Computed values

## WC-type TaN, (10-10) biaxial strain, ε = -1.5%
HSE06 results
remark: without LO-TO splitting
maximum zone-center phonon frequency (no LO-TO splitting): 606 cm-1

## In<sub>2</sub>Ga<sub>3</sub>P<sub>3</sub>As<sub>2</sub> in R3m, +1.5% biaxial strain parallel to (11-20), zero out-of-plane strain
PBEsol results
remark: without LO-TO splitting
maximum zone-center phonon frequency (no LO-TO splitting): 346 cm-1

## CeScSi in I4/mmm, -3% biaxial strain parallel to (001), zero out-of-plane strain
SevenNet-0 (machine-learned potential) results
remark: without LO-TO splitting
maximum zone-center phonon frequency (no LO-TO splitting): 251 cm-1

## IrNi<sub>2</sub>InB in P4/mmm
HSEsol results
remark: without LO-TO splitting
maximum zone-center phonon frequency (no LO-TO splitting): 724 cm-1

## MgSc<sub>2</sub>GeO<sub>6</sub> in P-3m1, (0001) biaxial strain, ε = -1.6%
PBEsol results
remark: without LO-TO splitting
maximum zone-center phonon frequency (no LO-TO splitting): 782 cm-1

## Cs<sub>5</sub>AuO<sub>2</sub>S in P4/mmm
PBEsol results
remark: without LO-TO splitting
maximum zone-center phonon frequency (no LO-TO splitting): 589 cm-1

## Mn2CoGa in F-43m
HSE06 results
remark: doubtful; without LO-TO splitting
maximum zone-center phonon frequency (no LO-TO splitting): 246 cm-1

## Si<sub>2</sub>CSn in Fmm2, (010) biaxial strain, ε = -1.5%
PBEsol results
remark: without LO-TO splitting
maximum zone-center phonon frequency (no LO-TO splitting): 697 cm-1

## Cs<sub>4</sub>KCuO<sub>2</sub>Se in P4/mmm
PBEsol results
remark: without LO-TO splitting
maximum zone-center phonon frequency (no LO-TO splitting): 617 cm-1

## Ca<sub>4</sub>As<sub>2</sub>BrI in R-3m, [11-20], [1-100] shear strain component = +1.5%
r2SCAN results
remark: without LO-TO splitting
maximum zone-center phonon frequency (no LO-TO splitting): 238 cm-1

## BaMg<sub>2</sub>SbBi in P3m1
PBEsol results
remark: without LO-TO splitting
maximum zone-center phonon frequency (no LO-TO splitting): 232 cm-1

## ZrPd<sub>2</sub>Mg in P6<sub>3</sub>/mmc
PBEsol results
remark: without LO-TO splitting
maximum zone-center phonon frequency (no LO-TO splitting): 322 cm-1

## L12 Pt3In in Pm-3m
SG4 results
remark: without LO-TO splitting
maximum zone-center phonon frequency (no LO-TO splitting): 190 cm-1

## CuAl2-type FeGe<sub>2</sub>, under 6 GPa pressure
r2SCAN results
remark: without LO-TO splitting
maximum zone-center phonon frequency (no LO-TO splitting): 344 cm-1

## PtPbPO<sub>6</sub> in P312
MACE-MPA-0 (machine-learned potential) results
remark: without LO-TO splitting
maximum zone-center phonon frequency (no LO-TO splitting): 652 cm-1

## cooperite (PtS), (110) biaxial strain, ε = -2.4%
r2SCAN results
remark: without LO-TO splitting
maximum zone-center phonon frequency (no LO-TO splitting): 493 cm-1

## PdPt5Ag2 in Immm, +1.6% uniaxial strain along [001]
PET-OMat-S (machine-learned potential) results
remark: without LO-TO splitting
maximum zone-center phonon frequency (no LO-TO splitting): 207 cm-1

## Au<sub>5</sub>GeSb in P4/mmm
PBEsol results
remark: without LO-TO splitting
maximum zone-center phonon frequency (no LO-TO splitting): 171 cm-1

## reidite (ZrSiO<sub>4</sub>) in I4<sub>1</sub>/a
r2SCAN results
remark: without LO-TO splitting
maximum zone-center phonon frequency (no LO-TO splitting): 890 cm-1
observed: highest zone-centre phonon 887 cm⁻¹ (298 K, Raman)

## Hf2Ge in I4/mcm, -3% biaxial strain in the (001) plane, other dimensions held
HISS results
remark: without LO-TO splitting
maximum zone-center phonon frequency (no LO-TO splitting): 276 cm-1

## Hf3ZnAl2 in P4/mmm
PBEsol results
remark: without LO-TO splitting
maximum zone-center phonon frequency (no LO-TO splitting): 292 cm-1

## Al<sub>4</sub>AuCu in I422, same cell size and shape as Mg<sub>4</sub>AuCu
PET-MAD-S 1.6 (machine-learned potential) results
remark: without LO-TO splitting
maximum zone-center phonon frequency (no LO-TO splitting): 213 cm-1

## SrCuAgGeS<sub>3</sub>Se in P1, under 8 GPa pressure
PET-OMAD-S (machine-learned potential) results
remark: without LO-TO splitting
maximum zone-center phonon frequency (no LO-TO splitting): 419 cm-1

## Zr<sub>2</sub>As in P-62m
PET-MAD-S 1.6 (machine-learned potential) results
remark: without LO-TO splitting
maximum zone-center phonon frequency (no LO-TO splitting): 264 cm-1

## CaB2SiO6 in R-3
HSE06 results
remark: without LO-TO splitting
maximum zone-center phonon frequency (no LO-TO splitting): 1285 cm-1

## Mg2Pb2SeTe3 in P-4m2
PBEsol results
remark: without LO-TO splitting
maximum zone-center phonon frequency (no LO-TO splitting): 258 cm-1

## AgZn<sub>2</sub>GaSe<sub>4</sub> in I-42m, under uniaxial strain of -1.2% in the [110] direction
HSE06 results
remark: without LO-TO splitting
maximum zone-center phonon frequency (no LO-TO splitting): 252 cm-1

## B19 MoPt, [010], [001] shear strain component = +2.4%
HISS results
remark: without LO-TO splitting
maximum zone-center phonon frequency (no LO-TO splitting): 240 cm-1

## FeCoNi<sub>2</sub> in P4/mmm, (001) biaxial strain, ε = +1%
MEAM (force field) results
remark: without LO-TO splitting
maximum zone-center phonon frequency (no LO-TO splitting): 292 cm-1

## BiNbO<sub>4</sub> in I4<sub>1</sub>/amd
PET-OMAD-S (machine-learned potential) results
remark: without LO-TO splitting
maximum zone-center phonon frequency (no LO-TO splitting): 855 cm-1
observed: BiNbO4 (Pnna): highest zone-centre phonon 894 cm⁻¹ (powder, Raman scattering at room temperature)

## InGa<sub>2</sub>Te<sub>2</sub>Se in Cm, (001) biaxial strain, ε = +3%
rVV10 results
remark: without LO-TO splitting
maximum zone-center phonon frequency (no LO-TO splitting): 251 cm-1

## Hg4SSe3 in Cm
MACE-MPA-0 (machine-learned potential) results
remark: without LO-TO splitting
maximum zone-center phonon frequency (no LO-TO splitting): 215 cm-1